Simulation summary

* ThYTe<sub>4</sub>I [Pmm2, orthorhombic]: r²SCAN+rVV10 atomic volume 39 Å^3/atom
* PtBaI<sub>6</sub> [C2/c, monoclinic]: r²SCAN+rVV10 atomic volume 39 Å^3/atom
* Tl<sub>2</sub>SbF<sub>5</sub> [Fmm2, orthorhombic]: vdW-DF-cx atomic volume 20 Å^3/atom
* yttrium oxytungstate [P2<sub>1</sub>2<sub>1</sub>2<sub>1</sub>, orthorhombic]: r²SCAN atomic volume 13 Å^3/atom; vs experimental value: volume 12.98 Å³/atom (diffraction)
* LiNbO3-type ZnSnO3 [R3c]: r²SCAN+rVV10 atomic volume 11 Å^3/atom
* Pb<sub>3</sub>AgCs [I4mm, tetragonal]: r²SCAN atomic volume 34 Å^3/atom
* NiLi<sub>2</sub>H<sub>4</sub> [Cmce, orthorhombic]: r²SCAN atomic volume 8 Å^3/atom
* orthorhombic sodium perchlorate: r²SCAN atomic volume 13 Å^3/atom; vs experimental value: volume 13.58 Å³/atom (diffraction)
* plumbous oxide [I4/mmm, tetragonal]: HSE06 atomic volume 29 Å^3/atom; vs experimental value: PbO (P4/nmm): volume 19.64 Å³/atom (diffraction)
* BiSbSe<sub>2</sub>S [R3m, rhombohedral]: r²SCAN+rVV10 atomic volume 27 Å^3/atom
* YP12I3 [P-1]: r²SCAN+rVV10 atomic volume 25 Å^3/atom
* K3TlF4 [I4/mmm]: r²SCAN atomic volume 20 Å^3/atom
* zinc blende mercury(II) selenide [F-43m, cubic]: GGA-PBEsol atomic volume 29 Å^3/atom; vs experimental value: volume 28.07 Å³/atom (diffraction)
* AgAlGe [Ima2]: r²SCAN atomic volume 18 Å^3/atom
* LiGeBO<sub>4</sub> [I-4, tetragonal]: r²SCAN atomic volume 10 Å^3/atom; vs experimental value: volume 9.99 Å³/atom (diffraction)
* Cd<sub>4</sub>KAs<sub>3</sub> [R-3m, rhombohedral]: r²SCAN atomic volume 26 Å^3/atom; vs experimental value: volume 25.91 Å³/atom (200 K, diffraction)
* Fe<sub>3</sub>Mn<sub>2</sub>Th [P6mm, hexagonal]: r²SCAN atomic volume 16 Å^3/atom
* gallium monoselenide [Pnnm, orthorhombic]: HSE06 atomic volume 27 Å^3/atom; vs experimental value: GaSe (P63/mmc): volume 24.24 Å³/atom (diffraction)
* InI<sub>2</sub>Cl [I4/mmm, tetragonal]: r²SCAN+rVV10 atomic volume 35 Å^3/atom
* RbTlPt3Se4 [Cm]: r²SCAN+rVV10 atomic volume 26 Å^3/atom
* Cd<sub>2</sub>MnP<sub>2</sub> [C2/m, monoclinic]: r²SCAN+rVV10 atomic volume 20 Å^3/atom
* Li2BiCuI6 [R3]: r²SCAN+D4 atomic volume 35 Å^3/atom
* BiHF6 [P21]: r²SCAN+rVV10 atomic volume 13 Å^3/atom
* CaPt2Si [I4/mcm]: r²SCAN atomic volume 18 Å^3/atom